DFT results

crystal, symmetry, system, observed, method, remark, result
WMo2N3, Cmc21, +0.75% biaxial strain in the (001) plane, -, PBEsol, -, "density of states within about 0.4 eV of the Fermi level 0.457 states/eV per atom; energy relative to the unstrained cell 2.284 meV/atom; mean in-plane stress, positive in tension 5.243 GPa"
polar orthorhombic ZrO₂, -, -3% biaxial strain parallel to (001), "ZrO2 (Pca21): a = 5.26, b = 5.068, c = 5.077 Å (diffraction, on the paper's own axes); unstrained ZrO2 (baddeleyite, P21/c): density 5.89 g/cm³", PBEsol, -, lattice constant a 5.101 Å; lattice constant b 4.903 Å; lattice constant c 5.185 Å; density 6.313 g/cm³; mean distance to the nearest neighbour 2.043 Å; shortest distance from Zr to its first shell of neighbours 2.010 Å
SnZnSeTe, R3m, -, -, LDA, -, density of states within about 0.2 eV of the Fermi level 0.157 states/eV per atom; mean Fermi velocity 6.441 10⁵ m/s; elastic constant C11 56.28 GPa; elastic constant C12 38.53 GPa; elastic constant C13 6.34 GPa; elastic constant C33 12.82 GPa
RhCoAl₂, C2/m, -, -, PBEsol, not the ground state, bulk modulus 169 GPa
SrTiO3, R3m, -, "SrTiO3 (perovskite, Pm-3m): band gap 3.27 eV", GW (G0W0 from PBE), -, calculated band gap 3.55 eV
Ta₃FeS₆, P6₃22, -1% uniaxial strain parallel to [0001], "unstrained Ta3FeS6 (ordered 2s-NbS2 superstructure, P6322): a = 5.739, c = 12.289 Å (X-ray powder diffraction)", PBEsol, -, lattice constant a 5.672 Å; lattice constant c 11.32 Å; density 8.330 g/cm³; mean distance to the nearest neighbour 2.317 Å; shortest distance from Ta to its first shell of neighbours 2.438 Å; longest distance from Ta to its first shell of neighbours 2.474 Å
Al3As2Sb, P3m1, -, -, r2SCAN, -, volume 25.0 Å³/atom
ordered In₀.₂Ga₀.₈N, I-4m2, -, "In0.2Ga0.8N (alloy, P63mc): band gap 2.58 eV (film, 51 nm, band-edge photoluminescence peak)", PBEsol, -, calculated band gap 1.01 eV